With r2SCAN+rVV10, we obtain for V4CrMo3 (Fmmm, No. 69) a density of states within about 0.2 eV of the Fermi level of 0.908 states/eV per atom. Calculations on fergusonite LaNbO4 (-0.8% strain applied along the [001] axis) with r2SCAN meta-GGA (remark: without LO-TO splitting) yield a highest zone-center phonon of 802 cm-1. Experimentally, LaNbO4 (C2/c) has a highest zone-centre phonon of 803 cm⁻¹ (at room temperature, by Raman spectroscopy, on a polycrystal). With r2SCAN meta-GGA, we obtain for ordered Mg0.25Cd0.5Zn0.25Te (Pmm2, No. 25) a hole mass (harmonic mean over directions) of 0.287 m_e, a highest zone-centre vibration of the computed cell of 251.1 cm⁻¹ and an energy of mixing from Cd3ZnTe4 and Mg3ZnTe4 in the Pmm2 structure of 0.257 meV/atom. Calculations on BaAs2Bi (C2/m) with r2SCAN meta-GGA yield a formation energy of -0.66 eV/atom. Calculations on Cd2Be3S3Se2 (R3m, No. 160) with DFT (PBEsol) (remark: doubtful) yield a static dielectric constant of 9.9. Calculations on TiMo2V (F-43m, No. 216) with MACE-MPA-0 (machine-learned potential) yield a formation energy of -0.08 eV/atom. With r2SCAN meta-GGA, we obtain for NbCo5 (Cmmm, No. 65) (remark: doubtful: two programs disagree under PBEsol) a lattice constant b of 11.03 Å. With PBEsol on HSE06 bands + SOC, we obtain for SnSi5 (P3m1, No. 156) (remark: doubtful) an electron mobility at 300 K (mean over directions) of 756.7 cm²/(V s), an electron mobility at 300 K (in the basal plane) of 819.6 cm²/(V s), an electron mobility at 300 K (along c) of 630.8 cm²/(V s), an electron mobility at 300 K (in the strained plane, on average) of 819.6 cm²/(V s), an electron mobility at 300 K (normal to the strained plane) of 630.8 cm²/(V s) and a hole mobility at 300 K (mean over directions) of 1904 cm²/(V s). Calculations on vacancy-ordered double perovskite Cs2GeCl6 with MS2 (remark: doubtful: it includes the strain energy of another functional's geometry) yield a formation energy of -1.57 eV/atom. Experimentally, it has a formation enthalpy of -1451 kJ/mol (single crystal, 298 K). With DFT (PBEsol), we obtain for BeZn4Se3Te2 (Imm2, No. 44) (uniaxial strain ∥ [010]: -1.5%, transverse dimensions constant) an energy relative to the unstrained cell of 1.804 meV/atom and a uniaxial stress, positive in tension of -1.671 GPa. Calculations on Ba3Mg3Sb2AsH3 (R3) with HSE06 hybrid DFT yield a formation energy of -0.89 eV/atom. Calculations on AgSi (P21/m, No. 11) with r2SCAN meta-GGA yield a mean distance from the Ag site to its 6 nearest neighbours of 2.827 Å.